We ran DFT (r2SCAN) on HfWN2 in P3m1, #156 (remark: doubtful: it includes the strain energy of another functional's geometry) and found that its formation energy is -0.76 eV/atom.
We ran MACE-MPA-0 (machine-learned potential) on L10 AuAg in P4/mmm, #123 and found that its shear modulus (Hill average) is 26.34 GPa, its Young's modulus (Hill average) is 72.82 GPa, its Poisson's ratio (Hill average) is 0.382, its longitudinal speed of sound in a polycrystal is 3.132 km/s, its transverse speed of sound in a polycrystal is 1.367 km/s and its elastic Debye temperature is 175.5 K.
Measurements on NaCoF3 (Pnma) find an ordered moment of 3.4 μB (for Co, 4.2 K). We ran DFT (r2SCAN) on NaCoF3 in Pnma and found that its largest spin moment on one atom is 2.740 μB.
We ran SevenNet-l3i5 (machine-learned potential) on VWC2 in P-6m2 and found that its formation energy is -0.03 eV/atom.
We ran PET-MAD-S 1.6 (machine-learned potential) on RbRu2Ge2 in Fddd, #70 (-1% biaxial strain parallel to (100)) and found that its energy relative to the unstrained cell is 1.896 meV/atom and its mean in-plane stress, positive in tension is -1.391 GPa.
We ran DFT (PBEsol) on cristobalite-type BAsO4 (+2% biaxial strain parallel to (110)) and found that its energy relative to the unstrained cell is 2.963 meV/atom and its mean in-plane stress, positive in tension is 2.366 GPa.
When MnCoPdNi in Pmm2 (+0.75% biaxial strain in the (100) plane) is calculated with DFT (PBEsol), the magnetic moment is 1.56 μB/atom.
Experiment gives TiZn2 (P63/mmc) a volume of 15.19 Å³/atom (diffraction). We ran DFT (r2SCAN) on TiZn2 in P63/mmc, #194 and found that its volume is 14.8 Å³/atom.
When Ba2ZrTiO6 in Pmm2, #25 (+3% (001) biaxial strain, out-of-plane dimension fixed) is calculated with DFT (PBE), the energy relative to the unstrained cell is 25.57 meV/atom and the mean in-plane stress, positive in tension is 9.130 GPa.
When ReRu4Ir3 in P3m1 (-2% biaxial strain in the (11-20) plane) is calculated with MACE-MPA-0 (machine-learned potential), the volume is 13.9 Å³/atom.
We ran DFT (PBE) on Mn6PbGe in P4/mmm, #123 (remark: not the ground state) and found that its calculated band gap is 0.00 eV.
In the lab, unstrained NbC0.5 (alloy, orthorhombic) shows a band gap of 0 eV (a metal, no gap). We ran DFT (PBEsol) on Nb2C in P-3m1, #164 (+0.5% biaxial strain parallel to (0001)) and found that its calculated band gap is 0.00 eV.
When MnFePd6 in Fm-3m, #225 is calculated with DFT (PBEsol), the magnetic moment is 1.11 μB/atom.
When ZrPtS4 in P2/m, #10 is calculated with GW (G0W0 from PBE), the calculated band gap is 1.23 eV.
We ran LAK on CrTeO6 in Pmn21, #31 (remark: doubtful: it includes the strain energy of another functional's geometry) and found that its formation energy is -1.11 eV/atom.
We ran SevenNet-l3i5 (machine-learned potential) on cubic HfO2 in Fm-3m and found that its energy relative to the Pca21 structure is 57.85 meV/atom.
We ran MACE-MPA-0 (machine-learned potential) on YN in P63/mmc, #194 and found that its bulk modulus is 104 GPa.
We ran DFT (r2SCAN) on WHfSTe3 in P-3m1, #164 (lattice fixed to that of WMoSTe3) and found that its density of states within about 0.4 eV of the Fermi level is 0.402 states/eV per atom.
When CoAg3Cu2Sn6 in P-3m1, #164 (under uniaxial strain of +2% in the [11-20] direction) is calculated with PET-OMat-S (machine-learned potential), the volume is 21.3 Å³/atom.
We ran DFT (PBEsol) on Sc2AgCuCl8 in P-4 (+1.5% biaxial strain in the (110) plane) and found that its electron effective mass is 0.93 m_e.
When Mg2HgZnO4 in Imm2, #44 is calculated with DFT (PBE), the volume is 11.8 Å³/atom.
When tetragonal MoGe2 (+1% biaxial strain parallel to (001)) is calculated with DFT (PBE), the density of states within about 0.2 eV of the Fermi level is 0.240 states/eV per atom, the mean Fermi velocity is 3.762 10⁵ m/s, the energy relative to the unstrained cell is 3.277 meV/atom and the mean in-plane stress, positive in tension is 3.528 GPa.
We ran PBE+U on Na2CdFeF7 in Imma and found that its calculated gap between filled and empty bands at the mesh's k-points, which can be wider than the band gap (0 if under 0.1 eV) is 3.48 eV.
When Cs3TiF7 in P4/mbm (+2.4% biaxial strain in the (001) plane, other dimensions held) is calculated with DFT (PBE), the mean distance to the nearest neighbour is 2.344 Å, the shortest distance from Ti to its first shell of neighbours is 1.893 Å and the longest distance from Ti to its first shell of neighbours is 1.895 Å.